Computed values

With r2SCAN+rVV10, we obtain for α-Bi2O3 (P21/c) a longitudinal speed of sound of 3.43 km/s, a transverse speed of sound of 1.87 km/s and a Debye temperature of 240 K. Experimentally, Bi2O3 (P21/c) has a Debye temperature of 316 K (α).

Calculations on orthorhombic LaFeO3 (Pnma) with B3LYP (remark: in its own antiferromagnetic order) yield a net moment of 0.00 μB per atom. Experiment gives it a saturation moment per atom of 0.0088 μB (orthorhombic perovskite, single crystal, in a saturating field, weak ferromagnetic moment of canted antiferromagnet).

Calculations on La5Si3 (I4/mcm) with DFT (r2SCAN) yield a cohesive energy of 4.88 eV per atom.

Calculations on NaV2O4 (C2/c) with DFT (r2SCAN) yield a cohesive energy of 5.63 eV per atom.

With revTPSS, we obtain for szomolnokite (FeSO4·H2O) an energy of formation of -1.10 eV per atom. As measured, it has a formation enthalpy of -1.432 eV/atom (298.15 K, compiled experimental value).

With r2SCAN+D4, we obtain for beta-AgI (P6_3mc) a volume of 35.0 Å³ per atom. Experimentally, it has a volume of 34.03 Å³/atom (diffraction).

Calculations on lorándite TlAsS2 (based on the r²SCAN-rVV10 crystal structure) with an optimally tuned hybrid with spin-orbit coupling yield a computed least direct gap of 2.45 eV. As measured, TlAsS2 (P21/c) has a band gap of 1.8 eV (lorandite).

Calculations on NaBrO3 (P2_13) with B3LYP yield a computed least direct gap of 6.68 eV.

Calculations on rocksalt KI with hybrid DFT (HSE06) yield a computed band gap of 4.86 eV. Experiment gives it a band gap of 6.2 eV (rocksalt).

Calculations on SrB4O7 (Pmn2_1) with DFT (r2SCAN) yield a lattice constant a of 10.722 Å, a lattice constant b of 4.430 Å and a lattice constant c of 4.239 Å. Experimentally, it has a = 10.706, b = 4.431, c = 4.237 Å (diffraction, on the paper's own axes).

Calculations on orthorhombic Co2Si with r2SCAN+D4 yield a spin moment of Co of 1.06 μB.

Calculations on Rb2ZrF6 (P-3m1) with PBE+D3 (remark: the highest polar mode's) yield a TO phonon at Γ of 481 cm⁻¹.

Calculations on marcasite FeTe2 (Pnnm) with r2SCAN+rVV10 yield a lattice constant a of 5.223 Å, a lattice constant b of 6.219 Å and a lattice constant c of 3.861 Å. In experiments on it, a = 5.26 Å (ε, oP6, on the paper's own axes).

Calculations on β-Mo2N with rev-vdW-DF2 yield an energy of formation of -0.39 eV per atom. As measured, it has a formation enthalpy of -81.9 kJ/mol (at 298 K, by combustion calorimetry).

With DFT-PBE, we obtain for Na3VB6O13 (P2_12_12_1) (remark: it relaxed far from the starting structure) an energy of formation of -2.37 eV per atom.

With RPA, we obtain for CaAl2Si2O7(OH)2·H2O (Cmcm) (on the r2SCAN structure) a bulk modulus of 128 GPa.

With r2SCAN+D4, we obtain for LiYbW2O8 (P2/c) an energy of formation of -2.68 eV per atom.

With PBE0, we obtain for 2H-MoSe2 a static permittivity of 10.8. Measurements on it find a static permittivity of 17.8 (2H, in the basal plane, infrared reflectivity).

With DFT (r2SCAN), we obtain for hematite (Fe2O3) a lattice constant a of 5.008 Å and a lattice constant c of 13.759 Å. Experimentally, it has a = 5.039, c = 13.76 Å (hematite).

With BLYP, we obtain for Ba(N3)2 (P2_1/m) an energy of formation of -0.08 eV per atom. When it is measured, the formation enthalpy is -5.3 kcal/mol.

With r2SCAN-L, we obtain for Mg2Pb (Fm-3m) an energy of formation of -0.09 eV per atom. When it is measured, the formation enthalpy is -52.72 kJ/mol.

Calculations on orthorhombic perovskite SmFeO3 with rev-vdW-DF2 yield a lattice constant a of 5.666 Å, a lattice constant b of 7.662 Å and a lattice constant c of 5.354 Å. As measured, SmFeO3 (Pnma) has a = 5.402, b = 5.591, c = 7.711 Å (orthorhombic perovskite, 300 K, Pbnm setting, powder XRD, on the paper's own axes).

Calculations on La3CuO2S3 (Pnma) with rev-vdW-DF2 yield a computed band gap of 0.98 eV.

Calculations on Tm2CdS4 (Fd-3m) with r2SCAN+D3 (remark: 4f levels left out) yield a computed band gap of 1.60 eV. As measured, Tm2CdS4 (Fd-3m) has a band gap of 2.4 eV (spinel).